DFT results

We ran rVV10 on Hf3TeSe8 (R-3m, No. 166) and found that its formation energy is -0.92 eV/atom.

When ordered Zr0.5Ti0.5Sb (R-3m, No. 166) is calculated with OFR2, the density of states within about 0.2 eV of the Fermi level is 0.851 states/eV per atom and the mean Fermi velocity is 3.419 10⁵ m/s.

When BaRh3Ge2 (P6/mmm) is calculated with SevenNet-0 (machine-learned potential), the elastic constant C44 is 55.58 GPa, the Poisson's ratio (Hill average) is 0.350, the longitudinal speed of sound in a polycrystal is 4.535 km/s, the transverse speed of sound in a polycrystal is 2.179 km/s and the elastic Debye temperature is 274.5 K.

When RbN3 (R-3m) (on the lattice of KN3) is calculated with evGW0@r2SCAN, the calculated smallest direct gap is 7.556 eV.

We ran TPSS on Li2MgPbSe3S (P1) and found that its hole mass (harmonic mean over directions) is 0.556 m_e.

We ran optB88-vdW on AlGa3N3P (Cm, No. 8) (remark: doubtful: it includes the strain energy of another functional's geometry) and found that its formation energy is -0.56 eV/atom.

We ran PBEsol on Ca3MgO4 (Cmmm, No. 65) (uniaxial strain ε = -1.6% along [001]) (remark: without LO-TO splitting) and found that its highest zone-center phonon is 527 cm-1.

When NaHSe (R-3m, No. 166) is calculated with LDA, the calculated smallest direct gap is 2.443 eV.

When Pd2AgSn (P4/mmm) is calculated with r²SCAN (remark: doubtful), the mean Fermi velocity is 7.026 10⁵ m/s.

Measurements on Bi2GeO5 (Cmc21) find a volume of 14.46 Å³/atom (diffraction). When Bi2GeO5 (Cmc21, No. 36) is calculated with r²SCAN, the volume is 14.6 Å³/atom.

When CaY3Pt4Cd2 (C2, No. 5) is calculated with r2SCAN+SOC (remark: doubtful: it includes the strain energy of another functional's geometry), the energy of mixing from Ca2Pt2Cd and Y2Pt2Cd in the Immm structure is -1.489 meV/atom.

When CsRbCl2 (P4/mmm) is calculated with PET-MAD-S 1.6+D3(BJ) (machine-learned potential), the bulk modulus is 19 GPa.

When ZrSi2C3 (I-4m2, No. 119) is calculated with PBEsol, the lowest optical phonon at the zone centre (negative if imaginary) is 163.8 cm⁻¹.

When KRhS2 (P-3m1, No. 164) is calculated with SCAN, the calculated smallest direct gap is 1.643 eV.

We ran GW (G₀W₀@PBE) on Rb2NaAsF6 (Fm-3m, No. 225) and found that its calculated smallest direct gap is 7.548 eV.

In the lab, unstrained HfSe2 (P-3m1) shows a band gap of 1.1 eV. We ran HSEsol on 1T-HfSe2 (+1.8% shear, axes [1-100] and [11-20]) and found that its calculated band gap is 0.99 eV.

We ran r2SCAN0 on GaAl2B2N5 (Imm2) and found that its calculated band gap is 5.11 eV.

When PbSn3Se4 (Cmmm, No. 65) is calculated with r²SCAN, the highest zone-centre vibration of the computed cell is 147.8 cm⁻¹.

We ran PET-MAD-S 1.6 (machine-learned potential) on Ba2Cu3S5 (Cmmm, No. 65) and found that its volume is 23.9 Å³/atom.

When Ca2VO3 (C2/m, No. 12) is calculated with PBEsol, the lattice constant a is 5.566 Å, the lattice constant b is 3.270 Å, the lattice constant c is 7.776 Å, the density is 4.202 g/cm³, the mean distance to the nearest neighbour is 2.244 Å and the β of the conventional cell is 90.36 °.

We ran PBEsol on Zr2FeGe (P21/m, No. 11) and found that its calculated band gap is 0.00 eV.

We ran r²SCAN on Au2Ge2BiSb (Pm, No. 6) (uniaxial strain ε = -1% along [001]) and found that its lowest optical phonon at the zone centre (negative if imaginary) is 37.21 cm⁻¹.

When L12 ZrRh3 is calculated with SCAN, the density of states within about 0.2 eV of the Fermi level is 0.784 states/eV per atom and the mean Fermi velocity is 4.771 10⁵ m/s.

We ran DD-PBE0+SOC on HSbS2 (C2/m) (+1.6% biaxial strain in the (010) plane) and found that its calculated band gap is 1.98 eV.